Simulation summary

PET-OMAD-S (machine-learned potential) run on Cs2HgSnTe4 in I-42m, no. 121 finished: elastic constant C44 = 6.55 GPa, Poisson's ratio (Hill average) = 0.268, longitudinal speed of sound in a polycrystal = 2.110 km/s, transverse speed of sound in a polycrystal = 1.188 km/s, elastic Debye temperature = 117.4 K
PET-MAD-S 1.6 (machine-learned potential) run on Si7C in Pmm2, no. 25, under uniaxial strain of -2.4% in the [100] direction, other dimensions fixed finished: energy relative to the unstrained cell = 5.369 meV/atom, uniaxial stress, positive in tension = -4.268 GPa
r2SCAN run on Rb2P5N in Fmmm, no. 69 (remark: doubtful) finished: electron effective mass = 1.00 m_e
PBEsol run on Mg2Pd2Ga in Immm, no. 71 finished: formation energy = -0.62 eV/atom
PBEsol run on Ta2NbWAg2 in Cmmm, no. 65 finished: density of states within about 0.2 eV of the Fermi level = 0.578 states/eV per atom, shear modulus (Hill average) = 46.08 GPa, Young's modulus (Hill average) = 127.6 GPa, Drude plasma energy (mean over directions) = 3.513 eV, resistivity times mean free path, ρλ (mean over directions) = 16.62 10⁻¹⁶ Ω m², Poisson's ratio (Hill average) = 0.385
r²SCAN+rVV10 run on MoTiSe2Te2 in P2/m, no. 10 finished: volume = 23.9 Å³/atom
optB88-vdW run on Zn5AgSi in P4/mmm finished: formation energy = 0.08 eV/atom
r2SCAN run on Be2CdZnSe4 in R3m, no. 160 finished: theoretical band gap = 2.00 eV
PET-OMat-S (machine-learned potential) run on Sr2Ni2Ru2Si3Ge in C2, no. 5, (001) biaxial strain, ε = -1.5% (remark: without LO-TO splitting) finished: highest zone-center phonon = 407 cm-1
vdW-DF2 run on Sr2GeS4 in P2_1/m, no. 11 finished: formation energy = -1.61 eV/atom
PET-OMat-S (machine-learned potential) run on PdPt5Ag2 in Immm, no. 71, +0.8% [001] uniaxial strain (remark: without LO-TO splitting) finished: highest zone-center phonon = 207 cm-1
PBEsol run on LiCaIrH6 in F-43m finished: Poisson's ratio (Hill average) = 0.251, longitudinal speed of sound in a polycrystal = 4.279 km/s, transverse speed of sound in a polycrystal = 2.467 km/s, elastic Debye temperature = 388.5 K
SevenNet-0 (machine-learned potential) run on LiCO3 in R-3c, no. 167 finished: formation energy = -1.44 eV/atom
PBEsol run on In3AlAs2Sb2 in P3m1, +2% uniaxial strain along [0001] finished: energy relative to the unstrained cell = 3.274 meV/atom, uniaxial stress, positive in tension = 1.758 GPa
PBEsol run on RhPd in P4/mmm, no. 123, keeping the RhNi lattice finished: resistivity times mean free path, ρλ (in the basal plane) = 3.567 10⁻¹⁶ Ω m², resistivity times mean free path, ρλ (along c) = 3.299 10⁻¹⁶ Ω m²
PBEsol run on Zr3AlCN in P-3m1 finished: volume = 15.1 Å³/atom
r2SCAN run on FeCo2Ga in Fm-3m, +0.75% uniaxial strain along [111] (remark: without LO-TO splitting) finished: highest zone-center phonon = 268 cm-1
PBEsol run on Cs2NaNbSe4 in I-42m, no. 121 finished: lowest optical phonon at the zone centre (negative if imaginary) = 32.98 cm⁻¹, mean electronic relative permittivity = 4.691, long-wavelength refractive index (mean over directions) = 2.166
r2SCAN run on CuHg2AlS4 in I-4, no. 82 finished: lattice constant a = 5.649 Å, lattice constant c = 10.94 Å, density = 5.900 g/cm³, mean distance to the nearest neighbour = 2.349 Å
rVV10 run on SeS2 in P1, no. 1 (remark: doubtful: it relaxed to a cell whose proportions differ from the given one's by over 8%; without LO-TO splitting) finished: highest zone-center phonon = 422 cm-1
HSE06 run on PdPb2 in I4/mcm, no. 140 finished: volume = 23.5 Å³/atom [observed: volume 22.95 Å³/atom (diffraction)]
PBEsol run on Sr2PbO4 in Cmce, on the lattice of Sr2SnO4 finished: mean electronic relative permittivity = 4.582, long-wavelength refractive index (mean over directions) = 2.141
HISS run on InSH in P-6m2, no. 187 finished: theoretical band gap = 0.00 eV
PET-OMAD-S (machine-learned potential) run on ZrVCu2Ge4 in P4mm, no. 99 finished: lowest optical phonon at the zone centre (negative if imaginary) = 96.33 cm⁻¹